DFT (PBE) predicts that hexagonal WTa₂N₃ (space group P6̄2m, hexagonal) has a crystal density of 14.31 g/cm^3, a mean NN distance of 2.063 Å, a lattice constant a of 5.199 Å, a lattice parameter c of 2.912 Å and an average W-site bond length (3 nearest neighbors) of 2.008 Å.

HSEsol predicts that ScIn2GaO6 (space group P-6m2) (at 2 GPa) has a theoretical min. direct gap of 3.353 eV.

DFT-LDA gives orthorhombic ordered Si₀.₅Ge₀.₂₅Sn₀.₂₅ (space group Pmma, orthorhombic) a mean atomic volume of 23.4 Å³ per atom.

MACE-MPA-0 (machine-learned potential) predicts that tetragonal NiMnBa₂O₆ (space group P4/mmm, tetragonal) has a bulk modulus B0 of 98 GPa.

r2SCAN meta-GGA gives C15 HfNi2 (space group Fd-3m) a total density of states (TDOS) at EF of 0.552 states/eV per atom.

HSE03 gives a 2D sheet of ScSnSbTe₄ a theoretical min. direct gap of 0.755 eV.

DFT (PBEsol) predicts that Pb3ZrTi2O9 (space group P4mm) has a theoretical min. direct gap of 2.004 eV.

optB88-vdW predicts that AsSbSeTe2 (space group R3m) has a mean atomic volume of 29.7 Å³ per atom.

SevenNet-0 (machine-learned potential) gives rhombohedral Al₃ScO₆ (space group R32, rhombohedral) (R32 order with 38% unlike pairs) a total-energy difference E − E(ordered R3) of 2.547 meV atom⁻¹.

rev-vdW-DF2 gives GePbCSn (space group P3m1) a density of states N(E) averaged over approximately EF ± 0.2 eV of 0.306 states/eV per atom.

DFT (PBE) predicts that orthorhombic GeWO₅ (space group Pmma, orthorhombic) has a lattice constant a of 6.766 Å, a lattice parameter b of 3.730 Å, a lattice parameter c of 6.179 Å, a crystal density of 7.166 g/cm^3, a mean NN distance of 1.898 Å and a shortest Ge nearest-neighbour distance of 1.863 Å.

HSE06@PBE predicts that orthorhombic Zr₂SnBaO₆ (space group Pmm2, orthorhombic) has a theoretical min. direct gap of 4.195 eV.

PBE+D3(BJ) gives cubic GaAgK₂H₆ (space group Fm3̄m, cubic) a density of states N(E) averaged over approximately EF ± 0.2 eV of 0.101 states/eV per atom.

DFT (PBE) predicts that trigonal AlTaHfC (space group P3̄m1, trigonal) (P-3m1 order with 0% unlike pairs) has a theoretical Eg of 0.00 eV.

DFT (PBE) predicts that orthorhombic SnAu₂S₃ (space group Imm2, orthorhombic) has a theoretical Eg of 0.00 eV.

TPSS gives tetragonal SnHfSr₂O₆ (space group P4/m, tetragonal) (remark: doubtful: it includes the strain energy of another functional's geometry) a formation energy from the elements of -2.91 eV per atom.

HSE06 hybrid DFT gives ScIn3N4 (space group P3m1) a theoretical min. direct gap of 1.555 eV.

DFT (PBEsol) predicts that orthorhombic AgNiCo₂ (space group Pmm2, orthorhombic) has a lattice constant a of 2.570 Å, a lattice parameter b of 4.183 Å, a lattice parameter c of 4.478 Å, a crystal density of 9.808 g/cm^3 and a mean NN distance of 2.470 Å.

rVV10 predicts that hexagonal ZnSnSe₂ (space group P6̄m2, hexagonal) (remark: doubtful: the gap is so narrow that the bands may be inverted) has a directionally averaged hole effective mass (harmonic mean) of 0.974 m0.

DFT (PBEsol) gives hexagonal tungsten disilicide (-1% biaxial strain in the (11-20) plane) (remark: without LO-TO splitting) a maximum zone-center phonon frequency (no LO-TO splitting) of 435 cm^-1. Measurements on WSi2 (I4/mmm) find a highest zone-centre phonon of 450 cm⁻¹ (film, Raman scattering).

DFT (PBE) predicts that CoPt2Ni (space group Pmmm) has a theoretical Eg of 0.00 eV.

DFT (PBEsol) gives A-type scandia (remark: without LO-TO splitting) a maximum zone-center phonon frequency (no LO-TO splitting) of 559 cm^-1. Measurements on Sc2O3 (Ia-3) find a highest zone-centre phonon of 669 cm⁻¹ (powder, Raman).

PBE0@PBE gives monoclinic Ga₆P₂As₃Sb (space group Cm, monoclinic) (+2.25% shear strain between [100] and [010]) (remark: doubtful: a single step from semilocal orbitals may not be sound here) a theoretical Eg of 1.47 eV.

EAM (force field) gives tetragonal Pt₂Co₂Fe (space group I4/mmm, tetragonal) (remark: doubtful: it relaxed to a cell whose proportions differ from the given one's by over 8%) a bulk modulus B0 of 230 GPa.

HSE06@PBE gives a 2D sheet of Pb₅CdO₆ (-0.5% uniaxial strain in its plane, at right angles to a shortest lattice vector) a theoretical min. direct gap of 3.286 eV.

DFT (PBEsol) gives a sheet of V2Se3Te (+2.4% biaxial strain in its plane) (remark: doubtful) an E_vac − EF of 5.16 eV.

HSE06@PBE predicts that Ca2LaRuO6 (space group R-3) (remark: not the ground state) has a theoretical Eg of 2.35 eV.

r2SCAN meta-GGA predicts that trigonal Al₂LuYO₆ (space group P3̄m1, trigonal) (+1.6% biaxial strain in the (0001) plane, other dimensions held) has a theoretical min. direct gap of 4.384 eV.

DFT (PBEsol) predicts that Li6NbAsO8 (space group P2) has a shortest Li nearest-neighbour distance of 1.977 Å and a first-shell Li bond distance (max.) of 2.517 Å.

optB86b-vdW gives diamond cubic Si (space group Fd-3m) a mean atomic volume of 20.3 Å³ per atom. When it is measured, the volume is 20.02 Å³/atom (300 K, diffraction).

PBE+D3(BJ) gives orthorhombic ReMo₃S₈ (space group Pmm2, orthorhombic) a lattice constant a of 3.133 Å, a lattice parameter b of 12.04 Å, a lattice parameter c of 5.449 Å, a crystal density of 5.904 g/cm^3, a mean NN distance of 2.392 Å and a shortest Mo nearest-neighbour distance of 2.398 Å.

DFT (PBE) predicts that orthorhombic iron(II) disulfide (+1.5% biaxial strain in the (001) plane) has a first-shell S bond distance (max.) of 2.294 Å and an out-of-plane strain normal to (001) of -0.714 %.